First-principles data

Formula  Space group  Case  measured  Functional  Computed band gap [eV]
orthorhombic ordered Ge0.5Si0.5O2  C2221, orthorhombic  -  -  DFT (LDA)  4.68
tetragonal CsRbNaScF6  P42/mmc, tetragonal  -  -  PBE0  10.21
monoclinic Mg2CdZnO4  Pm, monoclinic  -  -  HSE06@PBE  2.74
rhombohedral MgSiAs2  R-3m, rhombohedral  +3% equibiaxial strain in (0001), other strain components zero  unstrained MgSiAs2 (I-42d): band gap 1.83 eV  WC  0.00
tetragonal Ba3Sr3Ge2S2  P-4m2, tetragonal  constrained to the Ba3Sr3Pb2S2 lattice  -  PBE0  0.64
HfSnSe2Te2  -  2D sheet, strained +1.2% along both in-plane axes  -  DFT-PBEsol  0.00
diamond-structure Si  -  under 8 GPa pressure  Si (Fd-3m) at ambient pressure: band gap 1.1 eV (bulk)  HSE06@PBE  1.03
hexagonal Cs3IBr2  P-6m2, hexagonal  -  -  GW (G0W0@PBE)  5.98
antifluorite Li2Te  Fm-3m  -  -  GW (G0W0@PBE)  3.78
tetragonal Sc6InB2Sb  P4/mmm, tetragonal  -  -  DFT-PBE  0.00
LaNi2Ge2  I4/mmm  +1% uniaxial strain along [001]  unstrained LaNi2Ge2 (I4/mmm): band gap 0 eV (a metal, no gap)  DFT (r2SCAN)  0.00
orthorhombic ordered Hf0.5Zr0.5O2  Pmmn, orthorhombic  biaxial ε∥ = +2%, (001) plane  -  HSE06@PBE  5.87
orthorhombic Zr2TiVSi4  Pmm2, orthorhombic  under 12 GPa pressure  -  DFT (r2SCAN)  0.00
GaSe  -  sheet, on the lattice of GaTe  -  PBE+D3(BJ)  1.19
TaNbO5  Pmc21  -3% uniaxial strain along [100]  -  DFT (r2SCAN)  2.32
tetragonal Ba2CaTi3O9  P4/mmm, tetragonal  constrained to the Ba2SrTi3O9 lattice  -  B3LYP  3.54